DFT results

When potassium hexafluorozirconate (P-31m, No. 162) is calculated with G0W0+BSE, the binding energy of the lowest Q = 0 exciton is 4.072 eV, the optical gap (lowest bright exciton) is 7.615 eV and the index of refraction n at a wavelength of 589 nm accounting for electron-hole attraction is 1.415. As measured, K2ZrF6 (monoclinic, C2/c) has a refractive index of 1.465 (at 589 nm, single value listed for a biaxial crystal).
We ran HSE06+BSE on rocksalt calcium oxide and found that its binding energy of the lowest Q = 0 exciton is 0.474 eV, its optical gap (lowest bright exciton) is 5.157 eV and its index of refraction n at a wavelength of 589 nm accounting for electron-hole attraction is 2.011. In experiments on CaO (Fm-3m), the refractive index is 1.83 (cubic, at 589 nm, light microscopy).
When RbH2I (Pmmn) is calculated with HSE06+BSE, the binding energy of the lowest Q = 0 exciton is 1.146 eV, the optical gap (lowest bright exciton) is 4.128 eV and the index of refraction n at a wavelength of 589 nm accounting for electron-hole attraction is 1.785.
We ran G0W0+BSE on BaSeO4 (I41/amd) and found that its binding energy of the lowest Q = 0 exciton is 2.017 eV and its index of refraction n at a wavelength of 589 nm accounting for electron-hole attraction is 1.668.
We ran HSE06+BSE on scheelite-type lutetium orthovanadate (P = 5 GPa) (remark: doubtful) and found that its binding energy of the lowest Q = 0 exciton is 0.763 eV, its optical gap (lowest bright exciton) is 3.919 eV and its index of refraction n at a wavelength of 589 nm accounting for electron-hole attraction is 2.344.
When I1 La1 Na2 O6 (R-3, No. 148) (biaxially strained by -1% in the (11-20) plane) is calculated with HSE06+BSE (remark: doubtful), the binding energy of the lowest Q = 0 exciton is 1.664 eV and the index of refraction n at a wavelength of 589 nm accounting for electron-hole attraction is 1.907.
We ran HSE06+BSE on tetragonal yttrium niobate (I4₁/a, No. 88) and found that its binding energy of the lowest Q = 0 exciton is 0.951 eV, its optical gap (lowest bright exciton) is 4.891 eV and its index of refraction n at a wavelength of 589 nm accounting for electron-hole attraction is 2.203.
We ran HSE06+BSE on anatase (titanium dioxide) (uniaxially strained by +1.5% along [110], zero transverse strain) and found that its binding energy of the lowest Q = 0 exciton is 0.364 eV, its optical gap (lowest bright exciton) is 3.532 eV and its index of refraction n at a wavelength of 589 nm accounting for electron-hole attraction is 2.591. As measured, TiO2 (I41/amd) has an exciton binding of 0.18 eV (for the direct exciton, relative to the direct gap, at 20 K, by photoemission and ellipsometry, on an n-doped single crystal). As measured, unstrained TiO2 (anatase, I41/amd) has a refractive index of 2.45.
When ordered MgHf₀.₅Ti₀.₅O₃ (R3, No. 146) (ε_[0001] = +0.75%, uniaxial) is calculated with HSE06+BSE, the binding energy of the lowest Q = 0 exciton is 1.193 eV, the optical gap (lowest bright exciton) is 4.417 eV and the index of refraction n at a wavelength of 589 nm accounting for electron-hole attraction is 2.182.
When wurtzite beryllium oxide is calculated with HSE06+BSE, the binding energy of the lowest Q = 0 exciton is 0.661 eV, the optical gap (lowest bright exciton) is 8.872 eV and the index of refraction n at a wavelength of 589 nm accounting for electron-hole attraction is 1.792. Experimentally, it has an exciton binding energy of 175 meV (wurtzite) and a refractive index of 1.719 (hexagonal, 293 K).
We ran G0W0+BSE on o-hafnium oxide (Pca2₁, No. 29) (ε_[001] = -1.5%, uniaxial) and found that its binding energy of the lowest Q = 0 exciton is 0.550 eV and its index of refraction n at a wavelength of 589 nm accounting for electron-hole attraction is 2.239. In experiments on unstrained HfO2 (phase not stated), the refractive index is 2.08 (at 600 nm, 298 K).
We ran HSE06+BSE on barium metatantalate (P-31m, No. 162) and found that its binding energy of the lowest Q = 0 exciton is 1.156 eV, its optical gap (lowest bright exciton) is 4.925 eV and its index of refraction n at a wavelength of 589 nm accounting for electron-hole attraction is 2.085.
When the scandium tin oxide Sc₂Sn₂O₇ (C2/m, No. 12) is calculated with HSE06+BSE, the binding energy of the lowest Q = 0 exciton is 0.542 eV, the optical gap (lowest bright exciton) is 4.295 eV and the index of refraction n at a wavelength of 589 nm accounting for electron-hole attraction is 2.007.
When titanium orthosilicate (P6₃mc, No. 186) is calculated with G0W0+BSE, the binding energy of the lowest Q = 0 exciton is 2.102 eV, the optical gap (lowest bright exciton) is 5.809 eV and the index of refraction n at a wavelength of 589 nm accounting for electron-hole attraction is 1.603.
When cubic double perovskite strontium aluminum tantalate is calculated with HSE06+BSE, the binding energy of the lowest Q = 0 exciton is 0.748 eV and the index of refraction n at a wavelength of 589 nm accounting for electron-hole attraction is 2.138.
We ran HSE06+BSE on K2TeO4 (I-42m) and found that its binding energy of the lowest Q = 0 exciton is 3.268 eV and its optical gap (lowest bright exciton) is 2.788 eV.
We ran HSE06+BSE on CaLa2TiO6 (C2/m) (remark: doubtful) and found that its binding energy of the lowest Q = 0 exciton is 0.697 eV, its optical gap (lowest bright exciton) is 4.484 eV and its index of refraction n at a wavelength of 589 nm accounting for electron-hole attraction is 2.247.
When F1 I2 Y1 (P6₃/mmc, No. 194) is calculated with HSE06+BSE, the binding energy of the lowest Q = 0 exciton is 0.512 eV, the optical gap (lowest bright exciton) is 3.101 eV and the index of refraction n at a wavelength of 589 nm accounting for electron-hole attraction is 2.300.
We ran HSE06+BSE on ordered Cs₀.₅Rb₀.₂₅K₀.₂₅Cl (P2/m, No. 10) and found that its binding energy of the lowest Q = 0 exciton is 1.050 eV, its optical gap (lowest bright exciton) is 5.147 eV and its index of refraction n at a wavelength of 589 nm accounting for electron-hole attraction is 1.707.
We ran G0W0+BSE on SrYF5 (P-1) and found that its binding energy of the lowest Q = 0 exciton is 1.436 eV, its optical gap (lowest bright exciton) is 8.421 eV and its index of refraction n at a wavelength of 589 nm accounting for electron-hole attraction is 1.449.
When Al2 Ca3 Ga1 Nb1 O14 Si2 (C2, No. 5) is calculated with HSE06+BSE, the binding energy of the lowest Q = 0 exciton is 1.518 eV, the optical gap (lowest bright exciton) is 4.050 eV and the index of refraction n at a wavelength of 589 nm accounting for electron-hole attraction is 1.895.
We ran HSE06+BSE on B2 O4 S1 Se1 Y2 (Cm, No. 8) and found that its binding energy of the lowest Q = 0 exciton is 0.820 eV, its optical gap (lowest bright exciton) is 3.274 eV and its index of refraction n at a wavelength of 589 nm accounting for electron-hole attraction is 2.175.
We ran G0W0+BSE on strontium molybdate (Cmcm, No. 63) and found that its binding energy of the lowest Q = 0 exciton is 2.116 eV, its optical gap (lowest bright exciton) is 4.716 eV and its index of refraction n at a wavelength of 589 nm accounting for electron-hole attraction is 1.824. Experiment gives SrMoO4 (scheelite, I41/a) a refractive index of 1.94 (single crystal).
We ran G0W0+BSE on SrC2 (C2/m) and found that its binding energy of the lowest Q = 0 exciton is 0.835 eV and its index of refraction n at a wavelength of 589 nm accounting for electron-hole attraction is 1.903.
We ran G0W0+BSE on sodium hexafluoroniobate (Fm-3m, No. 225) and found that its binding energy of the lowest Q = 0 exciton is 4.580 eV, its optical gap (lowest bright exciton) is 7.282 eV and its index of refraction n at a wavelength of 589 nm accounting for electron-hole attraction is 1.369.
When rubidium azide (P4/mmm, No. 123) is calculated with HSE06+BSE, the binding energy of the lowest Q = 0 exciton is 2.910 eV.
When smithsonite (zinc carbonate) (R-3c, No. 167) (P = 1.5 GPa) is calculated with HSE06+BSE, the binding energy of the lowest Q = 0 exciton is 1.590 eV, the optical gap (lowest bright exciton) is 6.069 eV and the index of refraction n at a wavelength of 589 nm accounting for electron-hole attraction is 1.843. Measurements on ZnCO3 (R-3c) at ambient pressure find a refractive index of 1.7.
When CaBi2HfO6 (R3) (-1.2% biaxial strain in the (0001) plane) is calculated with G0W0+BSE, the binding energy of the lowest Q = 0 exciton is 0.396 eV, the optical gap (lowest bright exciton) is 4.174 eV and the index of refraction n at a wavelength of 589 nm accounting for electron-hole attraction is 2.434.
We ran HSE06+BSE on calcium peroxide (Pna2₁, No. 33) and found that its binding energy of the lowest Q = 0 exciton is 3.046 eV, its optical gap (lowest bright exciton) is 4.934 eV and its index of refraction n at a wavelength of 589 nm accounting for electron-hole attraction is 1.843. In the lab, CaO2 (tetragonal, I4/mmm) shows a refractive index of 1.895 (at 589 nm).
We ran HSE06+BSE on F1 O4 Rb3 Se1 (P-43m, No. 215) and found that its binding energy of the lowest Q = 0 exciton is 2.641 eV and its index of refraction n at a wavelength of 589 nm accounting for electron-hole attraction is 1.607.
We ran HSE06+BSE on B1 K2 O4 Sc1 (I-4, No. 82) and found that its binding energy of the lowest Q = 0 exciton is 0.776 eV and its index of refraction n at a wavelength of 589 nm accounting for electron-hole attraction is 1.817.
We ran HSE06+BSE on scandium tantalate (I4₁md, No. 109) and found that its binding energy of the lowest Q = 0 exciton is 0.544 eV, its optical gap (lowest bright exciton) is 4.541 eV and its index of refraction n at a wavelength of 589 nm accounting for electron-hole attraction is 2.308.